PBE+D3(BJ) predicts that HAlO₂ [Pmn2₁, #31] (+3% biaxial strain in the (001) plane) has a volume of 7 Å³ per atom. In experiments on unstrained HAlO2 (Pmn21), the volume is 7.05 Å³/atom (diffraction).

DFT (PBEsol) gives Cs₃KF₄ [Pm3̄m, #221] a volume of 25 Å³ per atom.

SevenNet-l3i5 (machine-learned potential) predicts that K₂PdBr₄ (dipotassium tetrabromopalladate) [P4/mmm, #123] has a volume of 36 Å³ per atom. Measurements on it find a volume of 33.79 Å³/atom (diffraction).

SCAN gives Nowotny–Juza LiMgAs a volume of 19 Å³ per atom.